First-principles data

We ran HSE12 on a neutral O interstitial in PdTe2O5 (C2/c) (32-atom cell) and found that its calculated largest eigenvalue gap in the neighborhood of the Fermi level is 1.874 eV and its calculated E_gap (HOMO-LUMO) is 1.874 eV.
We ran HSE06 on Fe substituting for In in delafossite AgInO2 (R-3m) (25% Fe) and found that its calculated largest eigenvalue gap in the neighborhood of the Fermi level is 1.841 eV, its calculated E_gap (HOMO-LUMO) is 1.841 eV, its total magnetic moment per cell is 5 μ_B and its largest on-site spin moment is 4.238 μ_B. As measured, undoped AgInO2 (3-layer polytype, R-3m) has a band gap of 2.1 eV (powder, diffuse reflectance).
When a (100) slab of InGa2N2As (Imm2) (3.4 Å film) is calculated with MS-B86bl, the CBM depth below vacuum is 3.74 eV.
We ran rMS-RPBEl on a neutral Rh vacancy (14-fold site) in Ti2NbRh3 (P4/mmm) (24-atom cell, from the pure elements) (remark: doubtful: it includes the strain energy of another functional's geometry) and found that its formation energy E_f is 2.29 eV.
We ran r2SCAN on N substituting for O (site 1 of 4) in YIrO4 (P21/c) (1 in 32) and found that its lattice constant a is 7.552 Å, its length of lattice vector b is 5.326 Å, its cell length c is 7.336 Å, its avg. dopant–NN distance (3 neighbors) is 2.206 Å and its volumetric strain based on volume per atom is 0.452 %.
When Si incorporated on the Ge sublattice (SiGe) in Mg2Ge2PAs3 (C2) (1 in 8) is calculated with HSE06 (remark: doubtful: it includes the strain energy of another functional's geometry), the energy of substitution is -0.27 eV.
We ran PBEsol on Ba incorporated on the K sublattice (BaK) in Rb3KAg2Sb2 (Pm) (1 in 4) (remark: doubtful) and found that its energy of substitution is -0.13 eV.
When a (100) slab of Ti2Ag (I4/mmm) (4.4 Å film) is calculated with LDA, the work function is 3.89 eV.